First-principles data

Task: estimate the PBEsol result for In2GaN3 [I4/mmm].
Answer: calculated Eg 0.23 eV

Task: estimate the PBEsol result for aluminium diboride [P6/mmm].
Answer: phonon-limited in-plane resistivity ρab at 300 K 3.841 μΩ-cm, phonon-limited electrical resistivity ρc at 300 K 3.339 μΩ-cm, electron-phonon coupling constant λ 0.430 and electron mean free path at 300 K 28.77 nm

Task: estimate the PBE result for TaMo2 [P-3m1].
Answer: density of states within about 0.2 eV of the Fermi energy 0.517 states/eV per atom and mean magnitude of the group velocity on the Fermi surface 7.089 10⁵ m/s

Q: What does PBEsol give for ordered RuGe0.5Si0.5 [P4/mmm]?
A: The bulk resistivity at room temperature is 5.0 μΩ-cm.

Q: What does PBEsol give for fcc gold (P = 3 GPa)?
A: The cell parameter a is 4.060 Å, the density is 19.55 g/cm3, the average nearest-neighbor distance is 2.871 Å, the minimum first-shell distance around Au is 2.871 Å, the maximum first-shell bond length around gold is 2.871 Å and the volumetric change is -1.609 %.
In experiments on Au (fcc, Fm-3m) at ambient pressure, a = 4.07 Å (298 K) and the density is 19.32 g/cm³ (273 K).

Task: estimate the PBEsol result for Ga2Cu [P-3m1].
Answer: second-order elastic constant C13 68.78 GPa, second-order elastic constant C33 208.2 GPa, second-order elastic constant C44 50.11 GPa, Hill-averaged Poisson ratio 0.339, longitudinal wave speed cL in a polycrystal 4.246 km s⁻¹ and shear sound speed (polycrystalline) 2.096 km s⁻¹

Task: estimate the PET-OMAD-S (machine-learned potential) result for Cd2BeSe3 [I-4m2].
Answer: G_VRH 20.87 GPa, E_VRH 55.88 GPa, second-order elastic constant C11 88.00 GPa, second-order elastic constant C12 30.87 GPa, second-order elastic constant C13 49.98 GPa and second-order elastic constant C33 85.95 GPa

Q: What does PBEsol give for rock-salt strontium monosulfide (remark: without LO-TO splitting)?
A: The ω_max(Γ) is 185 cm⁻¹.
Experimentally, it has a zone-centre TO phonon of 185 cm⁻¹.

Q: What does PET-OMat-S (machine-learned potential) give for C [Fd-3m] (at 8 GPa)?
A: The average volume per atom is 5.6 Å^3/atom.
Experiment gives C (Fd-3m) at ambient pressure a volume of 5.67 Å³/atom (323 K, diffraction).

Task: estimate the r²SCAN result for TaSiGe2 [R-3m].
Answer: density of states within about 0.2 eV of the Fermi energy 0.382 states/eV per atom, mean magnitude of the group velocity on the Fermi surface 6.393 10⁵ m/s, ħω_p (directional average) 5.852 eV, Drude plasma frequency for light polarized in the basal plane 5.867 eV, ħω_p,c 5.822 eV and mean ρ0 × λ over crystal directions 12.54 10⁻¹⁶ Ω m²

Task: estimate the PBEsol result for Al3BN2P2 [P-4m2] (under uniaxial strain of +1.6% in the [001] direction).
Answer: second-order elastic constant C44 120.5 GPa, strain energy per atom 1.412 meV per atom, longitudinal stress in uniaxial tension (+) or compression (−) 2.275 GPa, Hill-averaged Poisson ratio 0.241, longitudinal wave speed cL in a polycrystal 9.671 km s⁻¹ and shear sound speed (polycrystalline) 5.650 km s⁻¹

Task: estimate the MACE-MPA-0 (machine-learned potential) result for ZrTiN2 [P-6m2].
Answer: average volume per atom 10.8 Å^3/atom

Q: What does r²SCAN+rVV10 give for TaTiRu2 [P4/mmm]?
A: The enthalpy of formation is -0.61 eV atom⁻¹.

Task: estimate the PBEsol result for GaAl2PN2 [Cm] (remark: without LO-TO splitting).
Answer: ω_max(Γ) 673 cm⁻¹

Q: What does WC give for NaNCO [R3m]?
A: The average volume per atom is 14.4 Å^3/atom.
When NaNCO (R3m) is measured, the volume is 13.93 Å³/atom (diffraction).

Q: What does PBEsol give for AlRh [R-3m]?
A: The shear sound speed (polycrystalline) is 3.627 km s⁻¹ and the Debye temperature ΘD from the average sound velocity is 510.2 K.

Task: estimate the HSEsol result for hexagonal dilithium peroxide (P = 4.5 GPa).
Answer: calculated min. direct gap 4.458 eV
Measurements on LiO (P63/mmc) at ambient pressure find an optical gap of 3.0 eV (powder, 295 K, UV/Vis diffuse reflectance).

Q: What does HSE06@PBE give for hexagonal zinc monosulfide?
A: The calculated min. direct gap is 3.488 eV.
Measurements on it find a band gap of 3.91 eV (2H, 2 K, gap at Gamma).

Task: estimate the PBEsol result for PtCu3 [Pm-3m] (P = 3 GPa) (remark: doubtful).
Answer: electron-phonon coupling constant λ 0.122 and electron mean free path at 300 K 29.32 nm

Q: What does PET-OMat-S (machine-learned potential) give for half-Heusler ScNiSb [F-43m]?
A: The average volume per atom is 18.9 Å^3/atom.

Q: What does HSE06@PBE give for Al2PSb [P3m1]?
A: The calculated Eg is 0.89 eV.

Task: estimate the HSE06@PBE result for SrZn2As2 [P-3m1] (at the lattice parameters of SrZn2P2).
Answer: calculated min. direct gap 1.480 eV

Task: estimate the LDA result for HfPdSi [F-43m].
Answer: wavenumber of the lowest-lying optical phonon at the Brillouin zone centre (negative if imaginary) 206.4 cm⁻¹

Task: estimate the r²SCAN result for NbRuAl2 [I-4m2].
Answer: average volume per atom 15.1 Å^3/atom

Q: What does PBEsol give for dilithium oxide [Fm-3m] (P = 8 GPa)?
A: The average volume per atom is 7.4 Å^3/atom.
Experiment gives Li2O (Fm-3m) at ambient pressure a volume of 8.18 Å³/atom (diffraction).

Q: What does LDA give for Al2NP [P3m1]?
A: The enthalpy of formation is -0.81 eV atom⁻¹.

Task: estimate the PBEsol result for Mg8Sn3Ge [Pm-3m].
Answer: density 3.525 g/cm3, average nearest-neighbor distance 2.839 Å, cell parameter a 6.646 Å, average distance from Ge to its 8 nearest neighbors 2.819 Å and average distance from Sn to its 8 nearest neighbors 2.898 Å

Q: What does PBEsol give for L12 PdCu3 [Pm-3m]?
A: The maximum zone-centre vibrational frequency of the computational cell is 263.3 cm⁻¹, the Hill-averaged Poisson ratio is 0.350, the longitudinal wave speed cL in a polycrystal is 5.028 km s⁻¹, the shear sound speed (polycrystalline) is 2.414 km s⁻¹ and the Debye temperature ΘD from the average sound velocity is 350.8 K.
As measured, PdCu3 (disordered fcc (A1), Fm-3m) has a Debye temperature of 323 K (calorimetric).

Q: What does GW (G₀W₀@PBE) give for rock-salt calcium monoselenide [Fm-3m] (under uniaxial strain of +3% in the [001] direction)?
A: The calculated Eg is 3.64 eV.
As measured, unstrained CaSe (NaCl type, Fm-3m) has a band gap of 3.85 eV (single crystal, 2 K, indirect, X conduction band to Gamma valence band).

Task: estimate the PBEsol result for MoCu [P4/mmm].
Answer: phonon-limited in-plane resistivity ρab at 300 K 7.869 μΩ-cm, phonon-limited electrical resistivity ρc at 300 K 24.78 μΩ-cm, electron-phonon coupling constant λ 0.518 and electron mean free path at 300 K 6.173 nm

Q: What does PBE give for Ba3Al3Si2GeH3 [R3]?
A: The average volume per atom is 21.4 Å^3/atom.

Task: estimate the PBEsol result for GaBNP [P3m1] (+3% biaxial strain in the (0001) plane).
Answer: strain perpendicular to the (0001) plane -0.647 %